DFT results

As measured, V2CAs (P63/mmc) has a = 3.111, c = 11.39 Å (293 K, powder XRD). Within DFT-r2SCAN, V2CAs MAX phase is found to have a lattice constant a of 3.110 Å and a lattice constant c of 11.243 Å.